| formula | space group | case | method | average volume per atom [Å³/atom] | experiment |
|---|---|---|---|---|---|
| C7H3F2N | P21/m | - | SevenNet-l3i5+D3(BJ) (machine-learned potential) | 11.4 | volume = 11.80 Å³/atom (172 K, diffraction) |
| MgPb3S3Se | R3m | - | SevenNet-l3i5 (machine-learned potential) | 25.4 | - |
| Mg2Y6N | Fm-3m | -1.6% (001) biaxial strain | PBEsol+D3(BJ) | 24.3 | - |
| Hf2Ni3CuGa2 | P3m1 | -1.5% strain applied along the [0001] axis | DFT-r2SCAN | 14.2 | - |